Compound; Symmetry; System; Method; Remark; Result; measured
silicon(IV) selenide; P3121, trigonal; ε_biax = -1% in the (0001) plane; PET-OMat-S+D3(BJ) (machine-learned potential); without LO-TO splitting; highest optical phonon frequency at Γ 433 cm-1; unstrained SiSe2 (bulk chain structure of edge-sharing tetrahedra, Ibam): highest zone-centre phonon = 515 cm⁻¹ (Raman)
Co1 Fe1; P-6m2, hexagonal; -; PBE; doubtful; E_form 0.16 eV/atom; -
Br1 I1 Ni1; R3m, rhombohedral; ε_biax = +1.5% in the (0001) plane; MACE-MPA-0+D3(BJ) (machine-learned potential); -; cell volume per atom 26.4 A^3/atom; -
tetragonal TBCCO-2201; -; ε_biax = +2.25% in the (100) plane; LDA; -; "electronic density of states near the Fermi level (within about 0.4 eV) 0.137 states/eV per atom; largest atomic spin magnetic moment 0.000 μB"; -
iridarsenite (iridium diarsenide); P21/c, monoclinic; -; LDA; -; average electron effective mass 0.40 m_e; -
Co1 Ni3 Si8; R-3m, rhombohedral; -; GFN1-xTB (tight binding); -; cell volume per atom 14.5 A^3/atom; -
epsilon-AuSn2; -; ε_biax = +0.75% in the (001) plane; PBE; -; "cell length a 7.104 Å; unit-cell edge length b 7.214 Å; length of lattice vector c 12.02 Å; mass density 9.365 g/cc; mean nearest-neighbour (NN) spacing 2.803 Å; smallest first-neighbour distance of gold 2.802 Å"; "AuSn2 (Pbca): a = 6.898, b = 7.011, c = 11.773 Å (diffraction, on the paper's own axes); unstrained AuSn2 (Pbca): density = 10.168 g/cm³ (296.9 K, specific gravity of alloy at this composition)"
tungsten mononitride; P63mc, hexagonal; -; PET-OMat-S (machine-learned potential); -; bulk elastic modulus 300 GPa; WN (P-6m2): bulk modulus = 342 GPa (powder, hydrostatic volume compression)
Cd1 Mn1 O2; P4/mmm, tetragonal; constrained to the MgCdO2 lattice; SCAN; -; total magnetic moment per atom 1.25 μB per atom; -
rutile TiO2; P42/mnm; -; r2SCAN; doubtful: it includes the strain energy of another functional's geometry; total energy with respect to the Pbcn structure 4.15 meV/atom; -
Al1 In2 O6 Y1; R3, rhombohedral; -; SevenNet-l3i5 (machine-learned potential); -; "G_Hill 67.31 GPa; VRH-averaged elastic modulus E 175.5 GPa; elastic constant C11 280.6 GPa; elastic constant C12 139.7 GPa; elastic constant C13 91.29 GPa; elastic constant C33 183.3 GPa"; -
SbScSeTe2; R3m; -; PBE+D3(BJ); doubtful; electronic density of states near the Fermi level (within about 0.2 eV) 0.021 states/eV per atom; -
Au1 Cu1 Sn2; P-3m1, trigonal; +3.6% axial strain along [0001] at fixed cross-section; PBEsol; -; calculated bandgap energy 0.00 eV; -
FeSi-type ruthenium monosilicide; P213, cubic; -; PBE; doubtful: the gap is so narrow that the bands may be inverted; reciprocal of the direction-averaged inverse hole effective mass 1.368 m_e; -
VIr3; Pm-3m; -; MS2; -; "electronic density of states near the Fermi level (within about 0.2 eV) 0.476 states/eV per atom; Fermi velocity averaged over the Fermi surface 5.206 10⁵ m/s"; -
Cd1 Pb1 Te2; Fd-3m, cubic; -; PBEsol; -; energy relative to the R-3m ordering -2.539 meV/atom; -